1. silver subfluoride (Ag<sub>2</sub>F) (P-3m1, #164): PBE cell volume per atom 16 Å³ per atom [measured: volume 14.56 Å³/atom (diffraction)]